Simulation summary

Zr2InC MAX phase, B(C) defect, substitution level 1/8 by SevenNet-l3i5 (machine-learned potential) => ΔE_sub 0.91 eV
AuCuSn8 (space group C222) by PET-MAD-S 1.6 (machine-learned potential) => lowest zone-center optical phonon frequency (negative if imaginary) 32.98 cm⁻¹
W (space group Im-3m), (111) surface, 21.1 Å film by RPBE => work function 3.99 eV [lab value: work function 4.4 eV ((111) face, effective thermionic value, recommended, thermionic emission)]
ε-titanium(II) oxide by PBE => average volume per atom 10.5 Å³/atom [lab value: TiO (Fm-3m): volume 9.89 Å³/atom (diffraction)]
ordered Sc0.5In0.5N (space group P4/mmm) by PET-OMAD-S+D3(BJ) (machine-learned potential) => VRH shear modulus G 127.2 GPa, VRH Young's modulus 314.7 GPa, elastic constant C11 398.9 GPa, elastic constant C12 88.44 GPa, elastic constant C13 123.2 GPa, elastic constant C33 329.8 GPa
tetragonal hafnium(IV) oxide, (100) surface, film thickness 8.9 Å by PBE => calculated min. direct gap 3.292 eV [lab value: bulk HfO2 (phase not stated): smallest direct gap 5.9 eV]
ordered Hf0.5Ti0.5Si2 (space group C2/m), (001) surface, film thickness 6.4 Å by LDA => work function 4.78 eV
ordered Al0.25In0.75 (space group Pm-3m) by PBE (remark: doubtful: the cell and its end members may not have kept one structure) => mixing enthalpy (reference states: Al and In, both in space group Fm-3m) 128.8 meV/atom
magnesium silver antimonide (MgAgSb) (space group I-4m2), S(Sb) defect, +1.2% biaxial strain in the (001) plane, 1/8 doping by PBEsol => ΔE_sub 0.26 eV
ordered W0.5Mo0.5Se2 (space group C2/m) by PBE+D3(BJ) => calculated electronic band gap 0.79 eV [lab value: W0.5Mo0.5Se2 (monolayer, P63/mmc): optical gap 1.57 eV (monolayer, 300 K, photoluminescence)]
rhodium monotelluride (RhTe) (space group P6_3/mmc), neutral N(i) defect, simulation box of 32 atoms by PBEsol => average DOS within approximately ±0.4 eV of the Fermi level 0.612 states/eV per atom
ordered Sn0.25Si0.75 (space group P3m1), (11-20) surface, hydrogen-terminated film, 6.1 Å thick by PBE => surface energy referenced to the bulk and molecular H2 0.115 J/m^2
Ni2TlSe2 (space group I4/mmm), (101) surface, film thickness 7.3 Å by PBEsol => surface energy 0.47 J/m^2
Pb5Se4Te (space group C2/m), (100) surface, 18.9 Å film by optB86b-vdW => ionisation energy 4.62 eV
ordered K0.4Na0.6Cl (space group I4/mmm), (100) surface, film thickness 6.3 Å by PBEsol => conduction band minimum below the vacuum level 1.76 eV
Pt2SSe2Te (space group Cm), (010) surface, 5.7 Å film by PBEsol => nearest-neighbor distance averaged over all atoms 2.402 Å, geometric slab thickness excluding atomic radii 3.765 Å, min. internuclear distance 2.263 Å